First-principles data

| crystal | symmetry | theory | bulk modulus B [GPa] | observed |
|---|---|---|---|---|
| VTcOF5·4H2O | No. 4 | r2SCAN+U+rVV10 | 40 | - |
| Ir4MgSc3 | No. 166 | r²SCAN | 173 | - |
| FeVSbO6 | P42nm | r2SCAN+U+rVV10 | 231 | - |
| WNb12Bi3O36 | No. 1 | r²SCAN | 82 | - |
| HfTe3 | P21/m | LDA | 44 | bulk modulus = 45.3 GPa (295 K, high-pressure synchrotron powder diffraction) |
| SmY15O24 | C2 | r²SCAN | 148 | - |
| SrLaCuS3 | Pnma | r²SCAN | 67 | - |
| EuBaN2 | No. 12 | r2SCAN+rVV10 | 48 | - |
| Nb3Se2 | No. 139 | r2SCAN+D4 | 70 | - |
| Zn3Cd12GeSe16 | No. 217 | r2SCAN+rVV10 | 55 | - |
| Ti3Y4GeO14 | No. 166 | r²SCAN | 207 | - |
| Mo2FeTlO8 | No. 62 | r2SCAN+U+rVV10 | 26 | - |
| Fe2TmB2 | No. 139 | r²SCAN | 186 | - |
| Au7CaBa12 | No. 148 | r²SCAN | 16 | - |
| NaGe2N3 | No. 36 | r2SCAN+rVV10 | 155 | - |
| perovskite VCdO3 | No. 62 | r2SCAN+U | 200 | - |
| Sc5Li3Te8 | No. 166 | r2SCAN+rVV10 | 49 | - |
| Sr4MgFe3O12 | Im-3m | r²SCAN | 151 | - |
| MnZnTe2 | No. 160 | r2SCAN+rVV10 | 47 | - |
| In3Zr | No. 139 | r2SCAN+rVV10 | 89 | - |
| NiTbGe2 | No. 63 | r²SCAN | 111 | - |
| Ba3N | No. 193 | r2SCAN+rVV10 | 14 | - |
| Ba4SrHf5O15 | R-3m | r²SCAN | 172 | - |
| AlB2-type BaGa2 | P6/mmm | r²SCAN | 41 | - |
| Si3As4 | No. 121 | r²SCAN | 61 | - |
| Cr2CdSeS3 | No. 44 | r2SCAN+rVV10 | 88 | - |
| Sc4TiCo5 | P4/mmm | r²SCAN | 111 | - |
| SnSb3 | No. 166 | r²SCAN | 32 | - |
| TiNi2Si | No. 194 | r²SCAN | 200 | - |
| In2Ca2O5 | No. 62 | r²SCAN | 109 | - |
| WNi4 | I4/m | r²SCAN | 263 | - |
| Ba3GeCl2 | Immm | r2SCAN+rVV10 | 25 | - |